HfWO₅ (C2/m, No. 12) (Cm site ordering, fraction of unlike pairs = 86%) was studied in DFT-PBEsol, where its formation energy equals -2.78 eV/atom.
Within DFT (r2SCAN), Ca2SnSe4 (Cmmm) is found to have a directionally averaged hole effective mass (harmonic mean) of 0.428 m_e and a median photon energy of the optical transitions of 5.418 eV.
V₂CrIr₉ (P4/mmm, No. 123) was studied in SevenNet-0 (machine-learned potential), where its G_VRH equals 85.16 GPa, its modulus of elasticity (Hill average) equals 233.6 GPa, its elastic stiffness coefficient c11 equals 375.4 GPa, its elastic stiffness coefficient c12 equals 265.7 GPa, its elastic stiffness coefficient c13 equals 268.6 GPa and its elastic stiffness coefficient c33 equals 377.5 GPa.
An isolated sheet of SnMoS₄ (under an in-plane biaxial strain of +3.2%) was studied in hybrid DFT (HSE06), where its calculated direct band gap equals 0.473 eV.
Within BEEF-vdW, PdPtCu₂O₄ (P2/m, No. 10) is found to have a mean atomic volume of 11.8 Å3/atom.
NaPuCO5 (P63/mmc) was studied in DFT-PBEsol, where its G_VRH equals 24.44 GPa, its modulus of elasticity (Hill average) equals 61.96 GPa, its elastic stiffness coefficient c11 equals 143.3 GPa, its elastic stiffness coefficient c12 equals 60.46 GPa, its elastic stiffness coefficient c13 equals 8.83 GPa and its elastic stiffness coefficient c33 equals 44.74 GPa.
Within DFT (LDA), ZnSe (R-3m) is found to have a mean atomic volume of 23.9 Å3/atom. Measurements on ZnSe (F-43m) find a volume of 22.55 Å³/atom (diffraction).
Within EV93, K2BaMnV2O8 (P-3m1) (-2% biaxial strain in the (11-20) plane) (remark: doubtful) is found to have a directionally averaged hole effective mass (harmonic mean) of 7.667 m_e.